Simulation summary

formula & symmetry & functional & result & lab value \\
\hline
CaSnSiO$_{5}$ & C2/c & rVV10 & mean atomic volume 12.6 Å³/atom & volume 12.13 Å³/atom (300 K, diffraction) \\
B1 SrS & - & PBE+D3 & computed electronic band gap 2.44 eV & band gap 4.1 eV \\